formula  space group  functional  formation energy [eV per atom]  observed
lanthanum magnesium titanate (La₂MgTiO₆)  No. 14  B3LYP  -3.57  -
rock-salt nickel(II) oxide  -  DFT (PBE)  -0.63  formation enthalpy -57.5 kcal/mol (298 K)
rock-salt lead(II) telluride  -  PBE0  -0.48  formation enthalpy -70.7 kJ/mol (298 K)
TmAu₃  No. 59  BLYP  -0.79  -
LuAg₂  No. 139  DFT (r2SCAN)  -0.31  -
alpha-selenium(IV) oxide  -  DFT (PBE)  -0.68  formation enthalpy -230 kJ/mol, or -0.795 eV/atom (298 K)
PdCrO2  R-3m  r²SCAN+D3  -1.70  -
Co₂TiGa  No. 225  DFT (PBE)  -0.52  formation enthalpy -0.562 eV per atom (give or take 0.027, at 298 K, by direct synthesis calorimetry)
baghdadite (Ca₃ZrSi₂O₉)  -  revPBE  -2.98  -
cubic spinel cadmium chromite  -  r²SCAN+rVV10  -2.17  -
beta-HfB₂O₅  -  HSE06+D3  -2.98  -
B2 HfRu  -  revPBE  -0.77  formation enthalpy -183.6 kJ/mol, or -0.9514 eV/atom (calorimetry)